Computed values

cobalt nickel silicide Co3NiSi8 (R-3m, rhombohedral), uniaxially strained by -3% along [1-100]; LDA; mean atomic volume: 12.1 Å³ per atom
TiVMnRu intermetallic (P4mm, tetragonal); RPBE; mean atomic volume: 13.5 Å³ per atom
NbCoAl intermetallic (Amm2, orthorhombic); PBEsol; electronic density of states near the Fermi level (within about 0.4 eV): 0.946 states/eV per atom
cubic lithium iodide; r²SCAN; melting temperature Tm: 574.2 K; vs experiment: melting point 742 K (evaluated literature value)
indium gallium sulfide In5GaS6, 2D form; r²SCAN (remark: doubtful); ionization energy: 6.47 eV
CaMgCrO4 (Fmm2); PBEsol (remark: not the ground state); mean atomic volume: 10.9 Å³ per atom
Zr3GeO8 (Cm, monoclinic); SevenNet-0 (machine-learned potential) (remark: without LO-TO splitting); highest phonon wavenumber at q = 0 (without LO–TO splitting): 770 cm⁻¹
natrite (disodium carbonate); HSE06@PBE; calculated lowest direct bandgap: 6.043 eV
vanadium tin sulfide VSn3S8 (R-3m, rhombohedral); r²SCAN; electronic density of states near the Fermi level (within about 0.4 eV): 0.368 states/eV per atom; spin polarization P close to the Fermi level: 69.09 %; maximum local spin moment: 1.086 Bohr magnetons
lutetium indium tantalum oxide LuInTa2O8 (P2, monoclinic), +3% biaxial strain parallel to (001), zero out-of-plane strain; r²SCAN (remark: doubtful); hole effective mass (harmonic mean over directions): 1.872 mₑ; energy relative to the unstrained structure: 25.61 meV/atom
TeMoO6 (Cmmm); r²SCAN (remark: doubtful); hole effective mass (harmonic mean over directions): 1.681 mₑ
cadmium mercury zinc telluride CdHgZn2Te4 (Cm, monoclinic); Stillinger-Weber (force field); mean atomic volume: 31.0 Å³ per atom